[GW (G0W0 from PBE)] alpha-BeCl₂ (Ibam), +2% biaxial strain in the (100) plane, other dimensions held: calculated VBM–CBM gap = 9.15 eV
[PBEsol] TaNiSi (F-43m), on the lattice of VNiSi: calculated VBM–CBM gap = 0.00 eV
[PBEsol] Ti₂CN (P4/mmm), at 4 GPa: volume = 9.5 Å3/atom
[GW (G0W0 from PBE)] BN (P63/mmc), started as NiAs type: calculated Eg (direct) = 5.796 eV; vs experimental value: BN (hexagonal (layered), P63/mmc): smallest direct gap = 6.42 eV (film, 300 K, photocurrent excitation spectroscopy)
[PBE] Mg₆ZnSe₇ (R3̄m) (remark: doubtful: it includes the strain energy of another functional's geometry): enthalpy of formation = -1.09 eV/atom
[HSE06@PBE] ZrGeO₄ (I4̄m2), at 8 GPa: calculated Eg (direct) = 5.493 eV
[HSE03] CdN₂ (Pna2₁): calculated VBM–CBM gap = 1.58 eV
[PBE+U] FeCrO₄, ultrathin sheet, +3% uniaxial strain in its plane, at right angles to a shortest lattice vector: magnetic moment per atom = 1.00 μ_B/atom
[HSE03] Ga₂NCl (P6̄m2): calculated VBM–CBM gap = 0.55 eV
[PBE+D3(BJ)] HfZrS4 (P-3m1), +1.2% biaxial strain in the (0001) plane: conduction-band effective mass = 0.69 m_e
[PET-OMat-S (machine-learned potential)] RuCoNiSi₆ (I4mm): elastic stiffness constant C44 = 65.97 GPa
[PBE] Pb₂HgSe₃ (Immm): unit cell dimension a = 4.293 angstrom, b-axis length = 6.184 angstrom, length of lattice vector c = 12.75 angstrom, crystal density = 8.355 g/cm^3, mean nearest-neighbor separation = 2.966 angstrom